| crystal | space group | case | method | remark | result | experimental value |
|---|---|---|---|---|---|---|
| Cd2HgZnS4 | #38 | - | Stillinger-Weber (force field) | without LO-TO splitting | highest optical phonon frequency at Γ 422 cm-1 | - |
| WTi2TaC4 | R3m | - | GGA-PBEsol | - | elastic stiffness c33 541.4 GPa; elastic stiffness c44 236.1 GPa; Voigt-Reuss-Hill Poisson ratio ν_VRH 0.223; aggregate compressional wave velocity VP 7.609 km s⁻¹; aggregate shear-wave velocity VS 4.541 km s⁻¹; elastic Debye temperature θD 689.0 K | - |
| MgSe2 | #58 | - | r2SCAN meta-GGA | - | modulus of rigidity (Hill average) 28.07 GPa; Young's modulus (Voigt–Reuss–Hill average) 71.84 GPa; Voigt-Reuss-Hill Poisson ratio ν_VRH 0.280; aggregate compressional wave velocity VP 4.586 km s⁻¹; aggregate shear-wave velocity VS 2.537 km s⁻¹ | - |
| MoVSe4 | #187 | - | rVV10 | - | mean density of states in a window of roughly ±0.2 eV centred on EF 0.206 states/eV per atom; spin polarization near the Fermi level -57.01 %; max. atomic spin moment ms 0.933 μB | - |
| nickel nitride (Ni3N) | #187 | in the Mn3N lattice | GGA-PBEsol | - | average nearest-neighbor distance ⟨dNN⟩ 2.041 Å; Ni-site bond distance averaged over the first neighbor shell 2.304 Å | - |
| Ge3C | #164 | in the Si3C lattice | GGA-PBEsol | - | average nearest-neighbor distance ⟨dNN⟩ 2.026 Å; Ge-site bond distance averaged over the first neighbor shell 2.129 Å | - |
| Si2CGe | #156 | (0001) in-plane biaxial strain of +1.6% | r2SCAN meta-GGA | - | energy relative to the unstrained structure 5.362 meV per atom; mean in-plane stress σ∥ (positive = tensile) 3.630 GPa | - |
| BaAg2GeS4 | #23 | - | HISS+SOC | doubtful | average volume per atom 23.7 Å^3/atom | BaAg2GeS4 (I-42m): volume 23.36 Å³/atom (diffraction) |
| VRuNi | #187 | - | PET-OMat-S (machine-learned potential) | - | modulus of rigidity (Hill average) 78.74 GPa; Young's modulus (Voigt–Reuss–Hill average) 211.8 GPa; elastic stiffness c11 366.9 GPa; elastic stiffness c12 145.8 GPa; elastic stiffness c13 166.0 GPa; elastic stiffness c33 362.0 GPa | - |
| HgGaAlTe2SSe | #1 | - | GGA-PBEsol | - | K0 34 GPa | - |
| Ta2Ru3 | #69 | - | optB88-vdW | - | mean density of states in a window of roughly ±0.4 eV centred on EF 0.703 states/eV per atom | - |
| rocksaline MgMoN2 | - | - | WC | doubtful: it includes the strain energy of another functional's geometry | heat of formation -1.03 eV per atom | - |